DFT (PBEsol) gives InAl3N2As2 (P3m1) a lowest optical phonon frequency at Γ (imaginary shown as negative) of 47.37 cm^-1.

r2SCAN+SOC gives Mg4LaSi3 (P4/mmm) a V/N of 21.4 Å^3/atom.

WC predicts that WNb3 (Pm-3n, no. 223) has a density of states N(E) averaged over approximately EF ± 0.4 eV of 1.208 states/eV per atom.

In the lab, AlTi (P4/mmm) shows a density of 3.8 g/cm³ (stoichiometric binary). DFT (r2SCAN) gives AlTi (Pnma, no. 62) a lattice parameter a of 5.236 Å, a lattice constant b of 4.494 Å, a c of 5.456 Å, a mass per unit volume of 3.872 g/cm^3, a mean nearest-neighbour distance of 2.729 Å and an average distance from Ti to its 12 nearest neighbors of 2.853 Å.

DFT (LDA) predicts that Bi2CaS4 (C2/m, no. 12) has a directional harmonic mean hole mass ⟨1/mh*⟩⁻¹ of 0.767 m_0 and a frequency of the highest optical mode at Γ in the computed cell of 269.5 cm^-1.

DFT (PBEsol) gives HgZnMg4O6 (C2/m, no. 12) (remark: doubtful) a directional harmonic mean hole mass ⟨1/mh*⟩⁻¹ of 1.326 m_0.

r2SCAN+rVV10 predicts that InCo2Ta (Fm-3m, no. 225) has a net spin moment of 0.50 μ_B/atom.

WC gives WHf2Sb (P4/mmm, no. 123) a density of states N(E) averaged over approximately EF ± 0.2 eV of 0.714 states/eV per atom and a mean carrier speed at the Fermi energy of 4.165 10⁵ m/s.

HISS gives Z-phase CrTaN (P4/nmm, no. 129) a bulk modulus B0 of 348 GPa.

DFT (LDA) predicts that In2Li2Se3Te (C2, no. 5) has a computed band gap of 1.30 eV.

mBEEF predicts that Al2PtRh (I4/mmm, no. 139) has a density of states N(E) averaged over approximately EF ± 0.2 eV of 0.233 states/eV per atom and a mean carrier speed at the Fermi energy of 9.429 10⁵ m/s.

r2SCAN+D3(BJ)-ATM predicts that InCdPSe (R3m, no. 160) has an electron band mass of 0.08 m_0.

DFT (r2SCAN) gives Pd3Sr2 (Immm, no. 71) a density of states N(E) averaged over approximately EF ± 0.2 eV of 0.338 states/eV per atom, a modulus of rigidity (Hill average) of 25.01 GPa, a VRH Young's modulus of 66.75 GPa, a Poisson's ratio from the Hill-averaged bulk and shear moduli of 0.335, a vL (polycrystal) of 3.781 km/s and a transverse sound velocity vt of the polycrystalline aggregate of 1.886 km/s.

DFT (PBEsol) predicts that BeKSb (P-6m2, no. 187) has a ΘD (elastic) of 287.5 K.

Experimentally, Ag2Ba (Imma) has a volume of 27.99 Å³/atom (293 K, diffraction). DFT (PBEsol) gives Ag2Ba (P6/mmm, no. 191) a V/N of 28.3 Å^3/atom.

DFT (PBEsol) predicts that Al2ZnW (I-4m2, no. 119) (under 5 GPa) has a V/N of 14.0 Å^3/atom.

HISS gives Pt3Al (P-6m2) a V/N of 14.7 Å^3/atom.

DFT (PBEsol) gives Al2Cu2PtAg3 (Fmmm, no. 69) a V/N of 14.5 Å^3/atom.

DD-RSH-CAM predicts that Ga2InP2As (I-4m2, no. 119) has a computed band gap of 1.51 eV.

DFT (r2SCAN) predicts that 15R-ZnS (biaxially strained by +4.5% in the (0001) plane, cell otherwise fixed) has an energy difference ΔE with respect to the unstrained lattice of 41.83 meV per atom and a ⟨σ∥⟩ (tension positive) of 6.878 GPa.

AM05 gives Y2ZnGeN4 (I-4) a V/N of 14.4 Å^3/atom.

DFT (PBEsol) gives Cd3CaF8 (Pm-3m, no. 221) a transverse sound velocity vt of the polycrystalline aggregate of 2.461 km/s and a ΘD (elastic) of 349.0 K.

PBEsol+SOC predicts that Au5Cr (P2/m, no. 10) (remark: not the ground state) has a net spin moment of 0.70 μ_B/atom.

r2SCAN+D3(BJ)-ATM gives KAg3SnSe4 (P-43m) a formation energy of -0.36 eV/atom.